rhombohedral VTaCSi (space group R3m)
functional: revTPSS
remark: doubtful: it includes the strain energy of another functional's geometry
energy of formation: -0.48 eV/atom

tetragonal SnSi2Ge3 (space group I-4m2)
functional: LDA
energy of formation: 0.07 eV/atom

hexagonal CoCu (space group P-6m2)
functional: GGA-PBEsol
energy of formation: 0.16 eV/atom

orthorhombic TaVO4 (space group Cmmm)
functional: GGA-PBE
energy of formation: -2.58 eV/atom

Mn4Zn3Pd (space group Im-3m)
functional: AM05
remark: doubtful: it includes the strain energy of another functional's geometry
energy of formation: 0.09 eV/atom

monoclinic Pb2ZrTiO6 (space group Cm)
functional: GGA-PBE
energy of formation: -2.41 eV/atom

rhombohedral ScInO3 (space group R3c)
functional: LDA
energy of formation: -2.84 eV/atom

BaAlPb (space group P-6m2)
functional: r²SCAN
energy of formation: -0.46 eV/atom

orthorhombic Ti3Hf3N8 (space group Imm2)
functional: LDA
remark: doubtful: it includes the strain energy of another functional's geometry
energy of formation: -1.79 eV/atom

tetragonal Hf4CSb4 (space group I4/mmm)
functional: SCAN
remark: doubtful: it includes the strain energy of another functional's geometry
energy of formation: 0.11 eV/atom

trigonal Al3NPSb (space group P3m1)
functional: LAK
energy of formation: -0.31 eV/atom

VSnS2Se2, sheet
functional: rSCAN
remark: doubtful: it includes the strain energy of another functional's geometry
energy of formation: -0.57 eV/atom

Ag2CuAl (space group I-4m2)
functional: rVV10
energy of formation: -0.03 eV/atom

orthorhombic In2GaP3 (space group Imm2)
functional: r²SCAN
remark: doubtful: it includes the strain energy of another functional's geometry
energy of formation: -0.40 eV/atom

Cr6Ga2Al3 (space group P63mc)
functional: GGA-PBE
energy of formation: 0.01 eV/atom

α-Al2O3 (space group R-3c)
functional: GGA-PBE
energy of formation: -2.98 eV/atom
measured: formation enthalpy -400.4 kcal/mol (α, 298.16 K)

rhombohedral InScSeTe2 (space group R3m)
functional: MACE-MPA-0 (machine-learned potential)
remark: doubtful: it includes the strain energy of another functional's geometry
energy of formation: -0.81 eV/atom

orthorhombic AlSc2N3 (space group Immm)
functional: GGA-PBEsol
energy of formation: -1.76 eV/atom

trigonal YScN2 (space group P3m1)
functional: PET-MAD-S 1.6 (machine-learned potential)
energy of formation: -2.06 eV/atom

γ-Si3N4 (space group Fd-3m)
functional: r2SCAN+rVV10
remark: doubtful: it includes the strain energy of another functional's geometry
energy of formation: -1.25 eV/atom
measured: formation enthalpy -776 kJ/mol (powder, oxide melt drop solution calorimetry)

monoclinic InAlAsSb (space group Pm)
functional: GGA-PBEsol
energy of formation: -0.16 eV/atom

colquiriite-type LiCaNiF6
functional: PBE+U
energy of formation: -3.01 eV/atom

orthorhombic CdZnSn4O10 (space group Amm2)
functional: vdW-DF-cx
remark: doubtful: it includes the strain energy of another functional's geometry
energy of formation: -1.54 eV/atom

rhombohedral Co2NiCu2 (space group R3m)
functional: LDA
remark: doubtful: it includes the strain energy of another functional's geometry
energy of formation: 0.04 eV/atom

rhombohedral PbAl2B2O7 (space group R32)
functional: SevenNet-l3i5 (machine-learned potential)
energy of formation: -2.50 eV/atom

rhombohedral Fe5Ni3Pt2 (space group R-3m)
functional: MACE-MPA-0 (machine-learned potential)
energy of formation: 0.01 eV/atom

monoclinic AuCu4Al5 (space group Cm)
functional: SCAN
remark: doubtful: it includes the strain energy of another functional's geometry
energy of formation: -0.37 eV/atom

rhombohedral ZrMoN2 (space group R-3m)
functional: PET-OMat-S (machine-learned potential)
energy of formation: -1.00 eV/atom

monoclinic Mg5S4Se (space group Cm)
functional: GGA-PBEsol
energy of formation: -1.37 eV/atom

monoclinic Nb3AsP2 (space group Cm), Cm chemical order, 50% hetero-pairs
functional: GGA-PBE
remark: doubtful: it includes the strain energy of another functional's geometry
energy of formation: -0.91 eV/atom

tetragonal ScAu2 (space group I4/mmm)
functional: GGA-PBE
energy of formation: -0.83 eV/atom
measured: formation enthalpy -250.2 kJ/mol, or -0.8644 eV/atom (high-temperature direct synthesis calorimetry)

orthorhombic TiTaO4 (space group Cmc21)
functional: SevenNet-0 (machine-learned potential)
energy of formation: -2.75 eV/atom